Calculated properties

In the lab, LuPd3 (Pm-3m) shows a = 4.029 Å (diffraction). When LuPd3 (space group Pm-3m) is calculated with vdW-DF2, the cell length a is 4.213 Å. When cubic Cs₂KMnF₆ is calculated with AM05, the calculated direct gap E_g^dir is 0.30 eV. We ran AM05 on marcasite-type ruthenium diarsenide (space group Pnnm, #58) and found that its calculated direct gap E_g^dir is 0.81 eV. We ran PBE on Ca₄Al₆WO₁₆ (space group I4̄3m, #217) and found that its ΔH_f is -2.93 eV/atom. Measurements on BaCuTeF (P4/nmm) find a = 4.43, c = 9.371 Å (cell quoted from ICSD entry 245624). When BaCuTeF (space group P4/nmm, #129) is calculated with AM05, the cell length a is 4.369 Å and the lattice parameter c is 9.358 Å. Measurements on V (Im-3m) find a volume of 13.85 Å³/atom (300 K, diffraction). We ran PBEsol, at 300 K with vibrations, on the crystal relaxed again in that on V (vanadium) (space group Im3̄m, #229) and found that its atomic volume is 13.1 Å3/atom. When Mn₂Al₃Si₃O₁₁(OH)₃ (space group P2₁/m, #11) is calculated with r2SCAN+U, the bulk elastic modulus is 143 GPa. As measured, NaI (Fm-3m) has a formation enthalpy of -1.502 eV/atom (291 K). When rocksalt sodium iodide is calculated with HSE06, corrected for spin-orbit coupling, the ΔH_f is -1.40 eV/atom. Measurements on TmPO4 (I41/amd) find a formation enthalpy of -1965 kJ/mol (powder, 298.15 K, oxide-melt solution calorimetry). We ran optB86b-vdW on xenotime thulium phosphate and found that its ΔH_f is -3.21 eV/atom. Experiment gives FeF2 (P42/mnm) a volume of 12.17 Å³/atom (diffraction). We ran r2SCAN on rutile FeF2 (space group P42/mnm) and found that its atomic volume is 12.0 Å3/atom. In experiments on CaS (Fm-3m), a = 5.69 Å (powder, X-ray diffraction). When rocksalt calcium sulfide is calculated with r2SCAN-L, the cell length a is 5.665 Å. We ran HSE06 on rutile osmium dioxide (remark: in its own antiferromagnetic order) and found that its total magnetic moment per atom is 0.00 μB/atom.